{"formula": "TiHf3S8", "sg": "P2", "case": "Bi substitutional on Hf (site 2 of 3), 1 in 6", "xc": "HSE06 hybrid DFT", "computed width of the largest electronic gap close to E_F [eV]": 1.471, "computed E_gap (HOMO-LUMO) [eV]": 0.000}
{"formula": "Ba5Bi2O2", "sg": "P4/mmm", "case": "neutral Bi vacancy (12-fold site), 36-atom cell", "xc": "DD-RSH-CAM", "computed width of the largest electronic gap close to E_F [eV]": 0.264, "largest atomic spin magnetic moment [Bohr magnetons]": 0.010}
{"formula": "AlTi2BaO6", "sg": "Cm", "case": "neutral Ti-site vacancy (5-fold site), 30-atom cell", "xc": "HSE12", "computed width of the largest electronic gap close to E_F [eV]": 1.917, "computed E_gap (HOMO-LUMO) [eV]": 1.512, "total magnetization of the cell [Bohr magnetons]": 1, "largest atomic spin magnetic moment [Bohr magnetons]": 0.424}
{"formula": "AgAuAl2O4", "sg": "P-6m2", "xc": "B1WC", "computed width of the largest electronic gap close to E_F [eV]": 1.566, "computed E_gap (HOMO-LUMO) [eV]": 1.566}
{"formula": "Si2SSe3", "sg": "Cm", "case": "As substitutional on Se (site 3 of 3), 1 in 18", "xc": "HSE06+D3", "computed width of the largest electronic gap close to E_F [eV]": 1.685, "computed E_gap (HOMO-LUMO) [eV]": 1.685, "total magnetization of the cell [Bohr magnetons]": 1, "largest atomic spin magnetic moment [Bohr magnetons]": 0.376}
{"formula": "Ge11Si5", "sg": "Cm", "xc": "HSE06 hybrid DFT", "computed width of the largest electronic gap close to E_F [eV]": 1.036, "computed E_gap (HOMO-LUMO) [eV]": 1.036}
{"formula": "Al2GaPSb2", "sg": "P1", "case": "Se substitutional on Sb (site 2 of 4), 1 in 8", "xc": "TASK", "computed width of the largest electronic gap close to E_F [eV]": 1.280, "computed E_gap (HOMO-LUMO) [eV]": 0.000}
{"formula": "Pb2SSe", "sg": "P4mm", "case": "Au substitutional on Pb (next to 4 S and 2 Se), 6.25% Au", "experiment": "undoped PbS0.5Se0.5 (alloy, Fm-3m): band gap 0.33 eV (300 K)", "xc": "r2SCAN+rVV10", "computed width of the largest electronic gap close to E_F [eV]": 0.530, "computed E_gap (HOMO-LUMO) [eV]": 0.000}
{"formula": "Rb2AgAsS4", "sg": "P-1", "xc": "r2SCAN meta-GGA", "computed width of the largest electronic gap close to E_F [eV]": 1.896, "computed E_gap (HOMO-LUMO) [eV]": 1.896}
{"formula": "LaAuS2", "sg": "Pbcm", "xc": "HSE06 hybrid DFT", "computed width of the largest electronic gap close to E_F [eV]": 2.082, "computed E_gap (HOMO-LUMO) [eV]": 2.082}
{"formula": "Ga3In3P4As2", "sg": "Pmm2", "xc": "r2SCAN meta-GGA", "computed width of the largest electronic gap close to E_F [eV]": 0.915, "computed E_gap (HOMO-LUMO) [eV]": 0.915}
{"formula": "AlScN2", "sg": "P2/m", "xc": "r2SCAN meta-GGA", "computed width of the largest electronic gap close to E_F [eV]": 1.174, "computed E_gap (HOMO-LUMO) [eV]": 1.174}
{"formula": "SrLiBO3", "sg": "P2_1/c", "case": "La substitutional on Sr, 1 in 4", "experiment": "SrLiBO3 (P21/c): optical gap 5.81 eV (powder, Gd-doped phosphor study, sol-gel, diffuse reflectance)", "xc": "HSE06 hybrid DFT", "computed width of the largest electronic gap close to E_F [eV]": 4.253, "computed E_gap (HOMO-LUMO) [eV]": 1.491, "total magnetization of the cell [Bohr magnetons]": 1, "largest atomic spin magnetic moment [Bohr magnetons]": 0.175}
{"formula": "Mg3CdZn3O7", "sg": "R3m", "case": "neutral Mg vacancy (site 1 of 3), 42-atom cell", "xc": "DSH", "computed width of the largest electronic gap close to E_F [eV]": 1.259, "computed E_gap (HOMO-LUMO) [eV]": 0.732, "total magnetization of the cell [Bohr magnetons]": 2, "largest atomic spin magnetic moment [Bohr magnetons]": 0.774}
{"formula": "Fr2YInI6", "sg": "Fm-3m", "case": "Br substituting for I, 1 in 24", "xc": "HSE06 hybrid DFT", "computed width of the largest electronic gap close to E_F [eV]": 3.251, "computed E_gap (HOMO-LUMO) [eV]": 3.251}
{"formula": "AuNaS2O8", "sg": "P2_1/c", "case": "neutral O-site vacancy (site 1 of 4), 48-atom cell", "xc": "r2SCAN meta-GGA", "remark": "doubtful", "computed width of the largest electronic gap close to E_F [eV]": 3.021}
{"formula": "cadmium indate (CdIn2O4)", "sg": "I4_1/amd", "case": "Ag substitutional on In, 1 in 8", "xc": "r2SCAN meta-GGA", "computed width of the largest electronic gap close to E_F [eV]": 0.389, "computed E_gap (HOMO-LUMO) [eV]": 0.389}
{"formula": "PbCs2GeBr6", "sg": "I4/mmm", "case": "Cl substitutional on Br, 1 in 18", "xc": "r2SCAN+rVV10", "computed width of the largest electronic gap close to E_F [eV]": 1.459, "computed E_gap (HOMO-LUMO) [eV]": 1.459}
{"formula": "InAl2P2Sb", "sg": "Cm", "xc": "r2SCAN meta-GGA", "computed width of the largest electronic gap close to E_F [eV]": 1.386, "computed E_gap (HOMO-LUMO) [eV]": 1.386}
{"formula": "o-hafnium oxide", "sg": "Pca2_1", "case": "Pb substitutional on Hf, 1 in 8", "experiment": "undoped HfO2 (phase not stated): band gap 5.8 eV (approximate value)", "xc": "r2SCAN meta-GGA", "computed width of the largest electronic gap close to E_F [eV]": 2.801, "computed E_gap (HOMO-LUMO) [eV]": 2.801}
{"formula": "SrAsH", "sg": "P21/m", "case": "neutral Sr vacancy, 48-atom cell", "xc": "HSE06 hybrid DFT", "computed width of the largest electronic gap close to E_F [eV]": 1.366, "computed E_gap (HOMO-LUMO) [eV]": 0.000}
{"formula": "Ag2NaAsO4", "sg": "I-42m", "case": "Bi substitutional on As, 1 in 4", "xc": "HSE06 hybrid DFT", "computed width of the largest electronic gap close to E_F [eV]": 1.637, "computed E_gap (HOMO-LUMO) [eV]": 1.637}
{"formula": "chalcopyrite cadmium silicon phosphide", "case": "Cr substitutional on Cd, 1 in 10", "experiment": "undoped CdSiP2 (I-42d): band gap 2.2 eV", "xc": "r2SCAN meta-GGA", "computed width of the largest electronic gap close to E_F [eV]": 0.811, "computed E_gap (HOMO-LUMO) [eV]": 0.811}
{"formula": "magnesium boron nitride (Mg3BN3)", "sg": "P4/mmm", "case": "Pt substitutional on B, 1 in 8", "xc": "HSE06 hybrid DFT", "computed width of the largest electronic gap close to E_F [eV]": 1.127, "computed E_gap (HOMO-LUMO) [eV]": 0.000, "total magnetization of the cell [Bohr magnetons]": 1.006, "largest atomic spin magnetic moment [Bohr magnetons]": 0.728}
{"formula": "cation-ordered rock salt lithium orthoniobate", "case": "vanadium substitutional on Nb, 1 in 4", "xc": "LDA+U", "computed width of the largest electronic gap close to E_F [eV]": 3.136, "computed E_gap (HOMO-LUMO) [eV]": 3.136}
{"formula": "Nb2Cu3O8", "sg": "P-1", "case": "Ga substitutional on Nb, 1 in 4", "experiment": "Nb2Cu3O8 (P-1): band gap 2.5 eV (film, 145 nm, 295 K, UV-vis absorption edge)", "xc": "GW (G0W0 from r2SCAN)", "remark": "not the ground state", "computed width of the largest electronic gap close to E_F [eV]": 1.926, "computed E_gap (HOMO-LUMO) [eV]": 1.926}
{"formula": "Sn2CaK2S4", "sg": "C2/m", "case": "neutral Ca interstitial, 27-atom cell", "xc": "SCAN0", "computed width of the largest electronic gap close to E_F [eV]": 2.593, "computed E_gap (HOMO-LUMO) [eV]": 2.593}
{"formula": "BaH2At", "sg": "Cm", "case": "neutral At-site vacancy (7-fold site), 32-atom cell", "xc": "r2SCAN meta-GGA", "computed width of the largest electronic gap close to E_F [eV]": 2.407, "computed E_gap (HOMO-LUMO) [eV]": 0.799}
{"formula": "B3 beryllium telluride", "case": "Pt substitutional on Be, 1 in 16", "experiment": "undoped BeTe (F-43m): band gap 2.8 eV (indirect)", "xc": "r2SCAN meta-GGA", "computed width of the largest electronic gap close to E_F [eV]": 1.663, "computed E_gap (HOMO-LUMO) [eV]": 0.000}
{"formula": "Zn2MgO3", "sg": "Pm", "case": "neutral O-site vacancy (site 2 of 6), 24-atom cell", "experiment": "Zn2MgO3 (alloy, P63mc): band gap 3.99 eV (film, optical transmission)", "xc": "SCAN+rVV10", "computed width of the largest electronic gap close to E_F [eV]": 2.074, "computed E_gap (HOMO-LUMO) [eV]": 2.074}
{"formula": "CrLaP2O8", "sg": "P-3", "xc": "r2SCAN meta-GGA", "computed width of the largest electronic gap close to E_F [eV]": 3.410, "computed E_gap (HOMO-LUMO) [eV]": 3.410}
{"formula": "Sn2Si3C2Ge3", "sg": "C2", "case": "Pb substitutional on Sn, 1 in 6", "xc": "HSE06 hybrid DFT", "computed width of the largest electronic gap close to E_F [eV]": 0.512, "computed E_gap (HOMO-LUMO) [eV]": 0.512}